Computed values

DFT-r2SCAN gives C6H2Cl2O4 [P2_1/c, no. 14] (+1% biaxial strain parallel to (001)) a theoretical smallest direct gap of 1.235 eV.
r²SCAN+D3(BJ) predicts that C6H2B2Cl2S4 [P-1, no. 2] has a theoretical smallest direct gap of 3.396 eV.
HSE06+D3 gives C6H10Cl4N4Ni [P-1, no. 2] a theoretical smallest direct gap of 3.780 eV.
DFT (LDA) predicts that Li2SnGeO4 [Cm, no. 8] has a theoretical smallest direct gap of 2.754 eV.
HLE17 predicts that Fe2TeSeS2 [Pm, no. 6] (+2% biaxial strain parallel to (100)) (remark: doubtful: the gap is so narrow that the bands may be crossed or inverted) has a theoretical smallest direct gap of 0.298 eV.
DFT-PBEsol predicts that BaSnO3 [R-3, no. 148] (at p = 20 GPa) has a theoretical smallest direct gap of 3.437 eV. Measurements on BaSnO3 (cubic perovskite, Pm-3m) at ambient pressure find a smallest direct gap of 3.1 eV (single crystal, optical transmission).
DFT-r2SCAN predicts that Cs2NiBrCl5 [I4mm] (+2.4% biaxial strain in the (001) plane, other dimensions held) has a theoretical smallest direct gap of 0.775 eV.
DFT-PBEsol gives PbAg2GeO4 [I222, no. 23] a theoretical smallest direct gap of 1.084 eV.